r2SCAN predicts that Nb2NiAl3 (space group P63/mmc) has a volume of 14.7 Å³ per atom.
PET-OMat-S (machine-learned potential) gives Na2CuBi3ZrS8 (space group C2/m) a volume of 24.1 Å³ per atom.
HSE06 gives Zr3GeN (space group Cmcm) a volume of 16.7 Å³ per atom.
HSE06 predicts that barium strontium calcium sulfide (BaSrCa₂S₈) (space group P422, #89) has a volume of 23.3 Å³ per atom.
r2SCAN gives WMoSi₄C₆ (space group P3m1, #156) a volume of 11.2 Å³ per atom.
PBEsol predicts that spinel CuRh₂Se₄ (-1.5% biaxial strain in the (100) plane) has a volume of 19.0 Å³ per atom.
SevenNet-l3i5 (machine-learned potential) gives FeAsP (space group P2/m, #10) a volume of 14.0 Å³ per atom.
HSE06 predicts that scheelite-type barium molybdate(VI) (-3% uniaxial strain along [100]) has a volume of 16.7 Å³ per atom. Experimentally, unstrained BaMoO4 (I41/a) has a volume of 16.67 Å³/atom (298 K, diffraction).
r2SCANh gives Ga2Al2P3Sb (space group Cm) a volume of 22.2 Å³ per atom.
non-SCC DFTB (tight binding) predicts that beta-quartz silicon(IV) oxide (+0.8% uniaxial strain along [0001]) has a volume of 13.0 Å³ per atom. Experiment gives unstrained SiO2 (P6222) a volume of 13.23 Å³/atom (diffraction).
r2SCAN gives Hf₂Ru intermetallic (space group I4/mmm, #139) a volume of 18.4 Å³ per atom.
PBEsol+D3(BJ) gives LiPO₂ (space group P2₁/m, #11) (remark: doubtful: it relaxed to a cell whose proportions differ from the given one's by over 8%) a volume of 11.1 Å³ per atom.
r2SCAN predicts that NiPt₂AgAl₄ intermetallic (space group Pmmm, #47) has a volume of 14.1 Å³ per atom.
r2SCAN+D3(BJ) gives C14H4S12 (space group P-1) a volume of 15.1 Å³ per atom. Experiment gives it a volume of 15.67 Å³/atom (292 K, diffraction).
AM05 predicts that cesium sodium manganese hydride (Cs₂NaMnH₆) (space group P3̄m1, #164) (-3% biaxial strain in the (0001) plane) has a volume of 18.5 Å³ per atom.
GFN1-xTB (tight binding) gives indium aluminum phosphide (InAl₆P₇) (space group R3m, #160) (+2% uniaxial strain along [11-20]) a volume of 22.4 Å³ per atom.
PBEsol predicts that Zr4NbCN4 (space group R3m) has a volume of 11.7 Å³ per atom.
r2SCAN+rVV10 gives Sc₂AuIn₈ intermetallic (space group P4/mmm, #123) a volume of 22.7 Å³ per atom.
MACE-MPA-0 (machine-learned potential) gives Ti6CrSb2 (space group Amm2) (+1% uniaxial strain along [001]) (remark: doubtful: it relaxed to a cell whose proportions differ from the given one's by over 8%) a volume of 17.6 Å³ per atom.
r2SCAN predicts that ruthenium rhodium phosphide (RuRhP) (space group F4̄3m, #216) has a volume of 14.0 Å³ per atom.
PBEsol predicts that cobalt platinum nickel silicide (CoPtNi₂Si₅) (space group Imm2, #44) (+1.5% biaxial strain in the (001) plane) has a volume of 13.4 Å³ per atom.
r2SCAN predicts that Mg2AgO6I (space group R3) (R3 order with 88% unlike pairs) has a volume of 11.6 Å³ per atom.
BEEF-vdW predicts that Pd4Ni (space group R-3m) (spins alternating (0001) planes) has a volume of 15.0 Å³ per atom.
MS0 predicts that yttrium rhodium hydride (YRhH₆) (space group R3̄m, #166) has a volume of 8.2 Å³ per atom.